Simulation summary

HSE06 predicts that SrTiTeO6 (P312) has a computed E$_{gap}$ of 4.30 eV. r²SCAN+U predicts that triclinic Mo$_3$Cr$_8$Li$_5$O$_{19}$ (#1) has a density of 4.97 g/cc and a ΔE vs. competing phases of 63 meV per atom. r2SCAN predicts that Mn2RuP2 (P-4m2) has a net magnetization of 1.18 Bohr magnetons per atom. r2SCAN predicts that GdCrNiB6 (Imm2) has a formation energy from the elements of -0.47 eV atom⁻¹. HSE06 gives orthorhombic AuPbF$_3$ (#62) a computed E$_{gap}$ of 4.13 eV. r2SCAN predicts that B2 YCd (Pm-3m) has a formation energy from the elements of -0.40 eV atom⁻¹. r2SCAN predicts that MnCoGa4 (P42/mmc) has a maximum spin polarization of the current over all directions of 0.0 %, a maximum altermagnetic spin splitting of 0.00 eV, a mean altermagnetic spin-splitting energy ⟨ΔE⟩ of 0.000 eV and an energy of the lowest non-altermagnetic order relative to the lowest altermagnetic order of -131.6 meV per magnetic atom. r2SCAN predicts that orthorhombic TlF$_3$ (#62) has a density of 8.66 g/cc, a ΔE vs. competing phases of -223 meV per atom and an E$_{coh}$ of 3.19 eV atom⁻¹. Experiment gives it a density of 8.65 g/cm³ (orthorhombic). r2SCAN gives monoclinic CdMgK$_2$Br$_6$ (#11) a mean atomic volume of 29.5 Å³ per atom. r²SCAN+rVV10 predicts that tetragonal InCd$_2$CuS$_4$ (#121) has a density of 4.81 g/cc, a ΔE vs. competing phases of 10 meV per atom and an E$_{coh}$ of 3.42 eV atom⁻¹. r2SCAN predicts that Ba3CrTe5 (P63/mcm) has a formation energy from the elements of -1.49 eV atom⁻¹. r2SCAN predicts that Ni2MnIn (I4/mmm) has a mean atomic volume of 13.7 Å³ per atom. In experiments on Ni2MnIn (Fm-3m), the volume is 14.01 Å³/atom (diffraction). r2SCAN predicts that orthorhombic AlNaRb$_2$P$_2$ (#72) has a formation energy from the elements of -0.69 eV atom⁻¹. HSE06 gives trigonal BiLaO$_2$Te (#156) a computed E$_{gap}$ of 2.07 eV. DD-r²SCANH with spin-orbit coupling gives orthorhombic TaRb$_3$S$_4$ (#62) a computed E$_{gap}$ of 5.01 eV. HSE06 gives orthorhombic ZrSi$_2$S$_6$ (#21) a computed E$_{gap}$ of 2.89 eV. r2SCAN gives cubic RuKO$_3$ (#201) a formation energy from the elements of -1.41 eV atom⁻¹. r2SCAN predicts that tetragonal YOF has a shear elastic modulus of 57 GPa and a Young's modulus of 149 GPa. r²SCAN+rVV10 predicts that BaPbBr4 (P2/c) has a formation energy from the elements of -1.77 eV atom⁻¹. r2SCAN gives Ca4NiCo2O9 (P1) a density of 4.37 g/cc, a ΔE vs. competing phases of 61 meV per atom and an E$_{coh}$ of 5.20 eV atom⁻¹. r2SCAN gives orthorhombic ThBaSe$_3$ (#62) a computed smallest direct band-gap energy E$_g$,dir of 2.04 eV. r²SCAN+rVV10 gives rhombohedral Ta$_2$NS$_2$ (#166) a mean atomic volume of 15.5 Å³ per atom. r2SCAN gives orthorhombic Co$_3$Cs$_2$Se$_4$ (#72) a net magnetization of 0.00 Bohr magnetons per atom. r²SCAN+U+rVV10 predicts that monoclinic CrTl$_3$Cl$_5$ (#15) has a computed E$_{gap}$ of 1.95 eV.